Calculated properties

Within MACE-MPA-0 (machine-learned potential), CGe₆Si (R3m) ([0001] axis strained uniaxially by -0.5%) is found to have a frequency of the lowest Γ-point optical mode (negative values denote imaginary frequencies) of 48.40 cm-1.

GaN₄PZn₂ (I4̄) (+2% (001) biaxial strain) was studied in DFT (LDA), where its volume equals 10.5 A^3/atom.

α-quartz silicon dioxide (P3₂21) (sheared by +6.75% between the [11̄00] and [0001] axes) was studied in DFT-PBEsol (remark: without LO-TO splitting), where its ω_max(Γ) equals 1160 cm-1. In the lab, unstrained SiO2 (P3221) shows a highest zone-centre phonon of 1157 cm⁻¹ (1.5 K, infrared reflectivity fit).

Within BEEF-vdW, InPdRhY (F4̄3m) is found to have a heat of formation of -0.76 eV per atom.